DFT results

orthorhombic CaGaO(BO3) (space group Ccc2, #37) was studied in DFT (r2SCAN), where its volume equals 13.4 Å³/atom. In experiments on CaGaO(BO3) (Ccc2), the volume is 13.38 Å³/atom (diffraction).
Within r2SCAN+rVV10, monoclinic AgCdGaTe3 (space group Cc, #9) is found to have a volume of 31.7 Å³/atom.
orthorhombic Ca3Ga2O6 (space group Pmc2_1, #26) was studied in DFT (r2SCAN), where its volume equals 12.1 Å³/atom.
orthorhombic Pt2Ag (space group Pnma, #62) was studied in DFT (r2SCAN), where its volume equals 15.8 Å³/atom.
Within hybrid DFT (HSE06), orthorhombic Li2Mn(CO3)2 (space group Fdd2, #43) is found to have a volume of 11.7 Å³/atom.
Within DFT (r2SCAN), Dy2MgSnO6 (space group P21/c) is found to have a volume of 11.9 Å³/atom.
rhombohedral ZnGa2SnO6 (space group R3, #146) was studied in DFT (r2SCAN), where its volume equals 10.5 Å³/atom.
antiperovskite Sc3InN was studied in revTPSS, where its volume equals 17.5 Å³/atom. Experimentally, it has a volume of 17.60 Å³/atom (diffraction).
Within r2SCAN+U, tetragonal NiNb2O6 (space group P4_2/mnm, #136) is found to have a volume of 11.3 Å³/atom. In experiments on NiNb2O6 (Pbcn), the volume is 11.09 Å³/atom (diffraction).
orthorhombic Cu3Ga (space group Pmmn, #59) was studied in DFT (r2SCAN), where its volume equals 12.1 Å³/atom.
Within r2SCAN+rVV10, monoclinic SrTeO4 (space group P2_1/c, #14) is found to have a volume of 15.0 Å³/atom. Experimentally, SrTeO4 (Pbcn) has a volume of 15.40 Å³/atom (295 K, diffraction).
Cu2CdGeTe4 (space group I-42m) was studied in r2SCAN+rVV10, where its volume equals 28.2 Å³/atom.
Within DFT (r2SCAN), orthorhombic Sc2ZrN (space group Immm, #71) is found to have a volume of 18.4 Å³/atom.
monoclinic Ag2CdGeTeSe3 (space group Cm, #8) was studied in r2SCAN+rVV10, where its volume equals 27.3 Å³/atom.
Within DFT (r2SCAN), rhombohedral La4Zr3O12 (space group R-3, #148) is found to have a volume of 13.8 Å³/atom.
Within r2SCAN+U, Ba2YFeO5 (space group P21/c) is found to have a volume of 16.7 Å³/atom.